Computed values

cubic CsCdBr₃
functional: GW (G0W0 from PBE)
theoretical lowest direct bandgap: 2.548 eV
experiment: CsCdBr3 (P63/mmc): optical gap = 4.1 eV (experimental value quoted from earlier work)

rock-salt NaF (space group Fm-3m, #225), -3% uniaxial strain along [110]
functional: PBE+D3
theoretical lowest direct bandgap: 6.223 eV
experiment: unstrained NaF (Fm-3m): band gap = 11.5 eV (approximate value)

chalcopyrite LiInTe₂ (space group I-42d, #122)
functional: HSE06@PBE
theoretical lowest direct bandgap: 2.211 eV
experiment: band gap = 1.5 eV (tetragonal, direct)

ScAl3N4 (space group P3m1), on the lattice of GaAl3N4
functional: PBE0
theoretical lowest direct bandgap: 5.064 eV

NaInSe₂ (space group R-3m, #166), on the lattice of NaInS2
functional: TASK
theoretical lowest direct bandgap: 2.600 eV

periclase (MgO), -1% biaxial strain in the (001) plane
functional: vdW-DF-cx
theoretical lowest direct bandgap: 4.566 eV
experiment: unstrained MgO (Fm-3m): band gap = 7.8 eV

alpha-Li₂O
functional: GW (G0W0 from LDA)
theoretical lowest direct bandgap: 8.209 eV

AlB₂N₃ (space group I-4m2, #119), +1% biaxial strain in the (100) plane, other dimensions held
functional: PBEsol+D3(BJ)
theoretical lowest direct bandgap: 3.400 eV

Ruddlesden-Popper Ba₂ZrO₄ (space group I4/mmm, #139)
functional: WC
theoretical lowest direct bandgap: 3.188 eV

GaBP2 (space group R3m), +4.5% uniaxial strain along [11-20], other dimensions held
functional: PBEsol
theoretical lowest direct bandgap: 0.845 eV

BSb (space group F-43m, #216)
functional: LDA
theoretical lowest direct bandgap: 2.917 eV

cubic CaF₂
functional: PBE
theoretical lowest direct bandgap: 7.368 eV
experiment: smallest direct gap = 11.7 eV (fluorite, single crystal, Γ15-Γ1 interband transition, above exciton peak, reflection spectra)

cadmoselite (CdSe)
functional: PBEsol
theoretical lowest direct bandgap: 0.503 eV
experiment: band gap = 1.7 eV (hexagonal)

BN (space group F-43m, #216), +2.4% uniaxial strain along [110]
functional: WC
theoretical lowest direct bandgap: 8.395 eV
experiment: BN (hexagonal (layered), P63/mmc): smallest direct gap = 6.42 eV (film, 300 K, photocurrent excitation spectroscopy)

Cs2GeCl6 (space group Fm-3m)
functional: PBEsol
theoretical lowest direct bandgap: 2.153 eV

InGa₂N₃ (space group P3m1, #156)
functional: GLLB-SC
theoretical lowest direct bandgap: 1.236 eV